First-principles data

formula, space group, observed, functional, result
monoclinic Li3Zn4GaAl2Si10S10, Cm, -, hybrid DFT (HSE06), computed Eg^dir 1.17 eV
orthorhombic La2Ti2O7, Cmc21, "La2Ti2O7 (P21): density 5.6 g/cm³; La2Ti2O7 (monoclinic perovskite, P21): band gap 3.8 eV", hybrid DFT (HSE06), computed Eg^dir 4.71 eV; computed electronic band gap Eg with SOC included 4.54 eV; theoretical density 5.80 g/cm3; energy relative to the most stable decomposition products 8 meV atom⁻¹
Cu2MgSiTe4, Pmn21, -, hybrid DFT (HSE06), computed Eg^dir 1.74 eV
rhombohedral Ni5O8, R-3m, -, r2SCAN+U+rVV10, computed Eg^dir 1.32 eV
triclinic Ti2W8Se13S16, P-1, -, hybrid DFT (HSE06), computed Eg^dir 1.21 eV
α-Al4SiC4, -, "smallest direct gap 3.2 eV (hexagonal wurtzite-type Al4SiC4, phase modulated spectroscopic ellipsometry)", hybrid DFT (HSE06), computed Eg^dir 2.66 eV
orthorhombic Sn2GeS3, Pnma, -, hybrid DFT (HSE06), computed Eg^dir 1.45 eV; computed electronic band gap Eg with SOC included 1.06 eV
monoclinic ordered In0.5Ga0.5Te, C2/c, -, hybrid DFT (HSE06), computed Eg^dir 0.95 eV; computed electronic band gap Eg with SOC included 0.85 eV